Task: estimate the r2SCAN+rVV10 result for monoclinic Cr2F5 (C2/c).
Answer: calculated widest DOS gap near the Fermi level EF 0.772 eV and calculated highest occupied to lowest unoccupied eigenvalue gap 0.772 eV

Task: estimate the LDA result for a neutral N vacancy defect (site 3 of 6) in monoclinic Al2InN3 (Cm) (supercell of 36 atoms).
Answer: calculated widest DOS gap near the Fermi level EF 2.210 eV and calculated highest occupied to lowest unoccupied eigenvalue gap 0.000 eV

Q: What does PBE+D3(BJ) give for a substitutional Ge impurity at the P site (site 4 of 5) in monoclinic ordered Ga0.6Al0.4P (Cm) (1 of 15 replaced)?
A: The calculated widest DOS gap near the Fermi level EF is 1.228 eV and the calculated highest occupied to lowest unoccupied eigenvalue gap is 0.000 eV.

Task: estimate the LDA result for a neutral Hg vacancy defect in tetragonal HgCd2Te3 (I-4m2) (supercell of 30 atoms).
Answer: calculated widest DOS gap near the Fermi level EF 0.356 eV and calculated highest occupied to lowest unoccupied eigenvalue gap 0.000 eV

Measurements on undoped ZnIn2Se4 (I-4) find a band gap of 1.82 eV.
Q: What does HSE06 give for a neutral Zn vacancy in ZnIn2Se4 (I-4) (under -1% of biaxial strain in the (001) plane, 35-atom cell)?
A: The calculated widest DOS gap near the Fermi level EF is 1.422 eV and the calculated highest occupied to lowest unoccupied eigenvalue gap is 0.000 eV.

Q: What does r2SCAN give for Ge5Si3 (P3m1)?
A: The calculated widest DOS gap near the Fermi level EF is 0.623 eV and the calculated highest occupied to lowest unoccupied eigenvalue gap is 0.623 eV.

Q: What does HSE06 give for a neutral O vacancy (site 2 of 6) in Hf3Zr3N4O6 (Cm) (32-atom cell)?
A: The calculated widest DOS gap near the Fermi level EF is 2.083 eV and the calculated highest occupied to lowest unoccupied eigenvalue gap is 1.721 eV.

In experiments on CdO (Fm-3m), the optical gap is 2.5 eV.
Q: What does HSE06 give for B1 CdO?
A: The calculated widest DOS gap near the Fermi level EF is 0.902 eV and the calculated highest occupied to lowest unoccupied eigenvalue gap is 0.902 eV.

Task: estimate the HSE06@PBE result for ZnHgS2 (Cm).
Answer: calculated widest DOS gap near the Fermi level EF 1.537 eV and calculated highest occupied to lowest unoccupied eigenvalue gap 1.537 eV

Q: What does r2SCAN give for a substitutional N impurity at the O site (4-fold site) in rhombohedral AlInO3 (R32) (N doping level: 16.7%) (remark: doubtful)?
A: The calculated widest DOS gap near the Fermi level EF is 1.096 eV.

Q: What does PBE give for a substitutional Hf impurity at the Sc site (site 2 of 3) in monoclinic AlSc2N3 (P2/m) (1 of 8 replaced)?
A: The calculated widest DOS gap near the Fermi level EF is 0.353 eV and the calculated highest occupied to lowest unoccupied eigenvalue gap is 0.000 eV.

Q: What does r2SCAN+D4 give for Bi substituting for Cd in Cu2CdSiSe4 (I-4) (1 in 4)?
A: The calculated widest DOS gap near the Fermi level EF is 0.891 eV and the calculated highest occupied to lowest unoccupied eigenvalue gap is 0.000 eV.

In the lab, undoped Si3N4 (amorphous) shows a band gap of 5.0 eV (298 K).
Task: estimate the PBE result for a substitutional S impurity at the N site (site 1 of 2) in beta-Si3N4 (P63/m) (1 of 16 replaced).
Answer: calculated widest DOS gap near the Fermi level EF 1.718 eV and calculated highest occupied to lowest unoccupied eigenvalue gap 0.639 eV

Task: estimate the LAK result for tetragonal ordered Sc0.75In0.25N (P4/mmm).
Answer: calculated widest DOS gap near the Fermi level EF 0.921 eV and calculated highest occupied to lowest unoccupied eigenvalue gap 0.921 eV

As measured, unstrained GaS (beta, hexagonal layered, P63/mmc) has a band gap of 2.62 eV (single crystal, 10 K, optical transmission).
Task: estimate the HSE06 result for β-GaS (P63/mmc) (under -2.25% of biaxial strain in the (0001) plane).
Answer: calculated widest DOS gap near the Fermi level EF 2.456 eV and calculated highest occupied to lowest unoccupied eigenvalue gap 2.456 eV

In the lab, undoped Al2SiO5 (kyanite, P-1) shows a band gap of 9.4 eV (300 K, normal-incidence specular reflectance).
Q: What does PBE give for a substitutional Ga impurity at the Al site (site 2 of 4) in kyanite (Al2SiO5) (1 of 8 replaced)?
A: The calculated widest DOS gap near the Fermi level EF is 5.370 eV and the calculated highest occupied to lowest unoccupied eigenvalue gap is 5.370 eV.